Simulation summary

Q: What does WC give for MgGeN2 (magnesium germanium nitride) in R3m, No. 160 (+1.6% biaxial strain in the (0001) plane)?
A: The volume per atom is 12.6 Å3/atom.

Q: What does MACE-MPA-0 (machine-learned potential) give for Ga2InP3 in I-4m2, No. 119?
A: The volume per atom is 22.8 Å3/atom.

Q: What does DFT-LDA give for orthorhombic germanium(II) sulfide in Pnma, No. 62?
A: The volume per atom is 18.9 Å3/atom.
In experiments on it, the volume is 20.48 Å³/atom (diffraction).

Q: What does GGA-PBEsol give for Co3Ir in Pm-3m, No. 221 (remark: doubtful)?
A: The volume per atom is 11.4 Å3/atom.

Q: What does PET-OMAD-S (machine-learned potential) give for skutterudite LaOs4Sb12 (at 2 GPa)?
A: The volume per atom is 23.2 Å3/atom.

Task: estimate the GGA-PBE result for La2Ag4ZnAl in R-3m.
Answer: volume per atom 22.8 Å3/atom

Task: estimate the GGA-PBE result for C15 Co2Nb (+3% biaxial strain in the (001) plane).
Answer: volume per atom 13.1 Å3/atom
Measurements on unstrained Co2Nb (Fd-3m) find a volume of 12.95 Å³/atom (diffraction).

Q: What does revPBE+D3(BJ) give for lonsdaleite (carbon) in P63/mmc, No. 194 (+0.8% biaxial strain in the (0001) plane)?
A: The volume per atom is 5.7 Å3/atom.
When unstrained C (P63/mmc) is measured, the volume is 5.56 Å³/atom (diffraction).

Task: estimate the PET-OMat-S (machine-learned potential) result for Co2FeSi in Fm-3m, No. 225.
Answer: volume per atom 11.1 Å3/atom

Task: estimate the PBE+D3(BJ) result for double perovskite Ba2NbO6Sc in Fm-3m, No. 225.
Answer: volume per atom 14.0 Å3/atom

Q: What does MACE-MPA-0 (machine-learned potential) give for mohite (dicopper tin trisulfide)?
A: The volume per atom is 20.4 Å3/atom.
Experimentally, it has a volume of 20.06 Å³/atom (293 K, diffraction).

Q: What does DFT-LDA give for SiSn in P3m1 (-1.5% biaxial strain in the (0001) plane)?
A: The volume per atom is 25.2 Å3/atom.

Task: estimate the revPBE result for Hg3SSeTe in P3m1, No. 156.
Answer: volume per atom 32.2 Å3/atom

Task: estimate the WC result for SiTa in Fm-3m, No. 225.
Answer: volume per atom 16.7 Å3/atom

Q: What does SevenNet-0 (machine-learned potential) give for tetragonal lead titanium oxide in P4mm, No. 99 (remark: doubtful: it relaxed to a cell whose proportions differ from the given one's by over 8%)?
A: The volume per atom is 14.3 Å3/atom.
As measured, it has a volume of 12.67 Å³/atom (158 K, diffraction).

Q: What does PET-OMat-S (machine-learned potential) give for TiAs (titanium monoarsenide) in Fm-3m, No. 225 (-3% biaxial strain in the (001) plane)?
A: The volume per atom is 16.6 Å3/atom.